DFT results

MACE-MPA-0 (machine-learned potential) gives tetragonal barium zirconium tantalum oxide (Ba2ZrTaO6) (space group P4/mmm) a volume of 14.8 Å³/atom.
LAK predicts that wurtzite AlAs (space group P63mc) (on the lattice of GaAs) has a lowest optical phonon at the zone centre (negative if imaginary) of 85.95 cm⁻¹.
PBEsol gives pyrargyrite Ag3SbS3 (space group R3c) (-2.4% biaxial strain in the (0001) plane) a calculated smallest direct gap of 0.813 eV.
rev-vdW-DF2 gives orthorhombic ordered GeS0.5Se0.5 (space group Pmn21) a calculated smallest direct gap of 1.071 eV. As measured, GeS0.5Se0.5 (alloy, Pnma) has a smallest direct gap of 1.38 eV (polarised absorption and photoreflectance).
HSE06 predicts that a sheet of GeSSe (+4% biaxial strain in its plane) (remark: doubtful) has an ionization energy of 7.00 eV.
PBE gives FeSi-type OsSi (space group P213) (+2% biaxial strain in the (111) plane) a volume of 14.1 Å³/atom. In the lab, unstrained OsSi (P213) shows a volume of 13.22 Å³/atom (diffraction).
PET-MAD-S 1.6+D3(BJ) (machine-learned potential) gives SnGeSSe3 (space group P3m1) (remark: without LO-TO splitting) a top optical phonon of 342 cm-1.
rev-vdW-DF2 predicts that monoclinic Sn2Ge2SSe3 (space group Pm) ((001) plane strained biaxially by -3%, remaining dimensions unchanged) has a calculated band gap of 0.00 eV.